Calculated properties

With PET-MAD-S 1.6 (machine-learned potential), we obtain for Sc₃InB₂N₆ (space group C2) (remark: without LO-TO splitting) an ω_max(Γ) of 938 cm⁻¹.

Calculations on YGa₃Al₂N₆ (space group Cm) with PET-OMAD-S (machine-learned potential) (remark: without LO-TO splitting) yield an ω_max(Γ) of 744 cm⁻¹.

With LDA, we obtain for orthorhombic iron disulfide (-1.6% strain applied along the [001] axis) (remark: without LO-TO splitting) an ω_max(Γ) of 496 cm⁻¹. Experimentally, unstrained FeS2 (Pnnm) has a highest zone-centre phonon of 455 cm⁻¹ (Raman scattering).

Calculations on TiGe (space group F-43m) with PBE (remark: without LO-TO splitting) yield an ω_max(Γ) of 243 cm⁻¹.

With PET-OMat-S (machine-learned potential), we obtain for Pd₅CoGe₃ (space group Amm2) (remark: without LO-TO splitting) an ω_max(Γ) of 260 cm⁻¹.

With SevenNet-l3i5 (machine-learned potential), we obtain for Sr₂HfTiO₆ (space group Pmm2) (remark: without LO-TO splitting) an ω_max(Γ) of 741 cm⁻¹.

With rigid-ion Morse (force field), we obtain for ordered Mg₀.₂Zn₀.₈O (space group I-4m2) (remark: without LO-TO splitting) an ω_max(Γ) of 683 cm⁻¹.

Calculations on tetragonal tungsten disilicide (-2% strain applied along the [100] axis) with rev-vdW-DF2 (remark: without LO-TO splitting) yield an ω_max(Γ) of 439 cm⁻¹. As measured, WSi2 (I4/mmm) has a highest zone-centre phonon of 450 cm⁻¹ (film, Raman scattering).

With PBEsol, we obtain for HfZr2SiO8 (space group C2/m) (-2% uniaxial strain along [100]) (remark: without LO-TO splitting) an ω_max(Γ) of 814 cm⁻¹.

Calculations on ordered Mg₀.₅Zn₀.₅O (space group P3m1) (+0.8% (0001) biaxial strain) with RPBE (remark: without LO-TO splitting) yield an ω_max(Γ) of 503 cm⁻¹.

Calculations on ordered Ge₀.₂₅Si₀.₇₅ (space group R3m) (+1.5% (0001) biaxial strain) with PET-OMat-S (machine-learned potential) (remark: without LO-TO splitting) yield an ω_max(Γ) of 470 cm⁻¹. When Ge0.25Si0.75 (diamond-type random alloy, Fd-3m) is measured, the highest zone-centre phonon is 502 cm⁻¹ (film, 300 K, Raman scattering).

Calculations on ordered Hf₀.₆Zr₀.₄C (space group C2/m) with PET-OMat-S (machine-learned potential) (remark: without LO-TO splitting) yield an ω_max(Γ) of 643 cm⁻¹.

Calculations on cubic perovskite cesium lead bromide (+3% (111) biaxial strain, out-of-plane dimension fixed) with PET-OMat-S (machine-learned potential) (remark: without LO-TO splitting) yield an ω_max(Γ) of 52 cm⁻¹.

With r²SCAN, we obtain for Ti₂Ag (space group I4/mmm) (lattice parameters set to Zr₂Ag values) (remark: without LO-TO splitting) an ω_max(Γ) of 225 cm⁻¹.

Calculations on Ba₂TlReO₆ (space group Fm-3m) with PBE (remark: without LO-TO splitting) yield an ω_max(Γ) of 795 cm⁻¹.

Calculations on SrTiO₃ (strontium titanate) (space group Amm2) with PBE (remark: without LO-TO splitting) yield an ω_max(Γ) of 543 cm⁻¹. In the lab, SrTiO3 (cubic perovskite, Pm-3m) shows a highest zone-centre phonon of 544 cm⁻¹ (single crystal, 300 K, infrared ellipsometry).

Calculations on ZrTaNbVC₄ (space group R3m) with PBEsol (remark: without LO-TO splitting) yield an ω_max(Γ) of 687 cm⁻¹.

With Stillinger-Weber (force field), we obtain for ordered ZnS₀.₅Se₀.₅ (space group P3m1) (remark: without LO-TO splitting) an ω_max(Γ) of 458 cm⁻¹.

With PET-OMat-S (machine-learned potential), we obtain for Fe₂Co₃Pd₃ (space group P4mm) (remark: without LO-TO splitting) an ω_max(Γ) of 242 cm⁻¹.

With PBEsol, we obtain for KZnSb (space group P6₃mc) (remark: without LO-TO splitting) an ω_max(Γ) of 204 cm⁻¹.

Calculations on rock-salt NbC (space group Fm-3m) (+2.25% biaxial strain in the (001) plane) with LAK (remark: without LO-TO splitting) yield an ω_max(Γ) of 505 cm⁻¹. In the lab, unstrained NbC (Fm-3m) shows a zone-centre TO phonon of 17 THz (zone-centre optical mode, TO and LO not distinguished).

Calculations on ordered Hg₀.₅Zn₀.₅S (space group P3m1) with PBE+D3(BJ) (remark: without LO-TO splitting) yield an ω_max(Γ) of 325 cm⁻¹.

Calculations on MgCdNF (space group P3m1) (under an applied pressure of 3 GPa) with LDA (remark: doubtful; without LO-TO splitting) yield an ω_max(Γ) of 580 cm⁻¹.

Calculations on ordered Al₀.₂₅In₀.₇₅Sb (space group P-43m) with PBE (remark: doubtful; without LO-TO splitting) yield an ω_max(Γ) of 270 cm⁻¹.